Benchmark for Pr4O4Se3 (Amm2)

Volume: calculated: HSE06 hybrid DFT 20.54 Å³/atom; r2SCAN meta-GGA 20.64 Å³/atom; DFT (PBE) 20.9 Å³/atom | experiment: 20.11 Å³/atom (293 K, diffraction)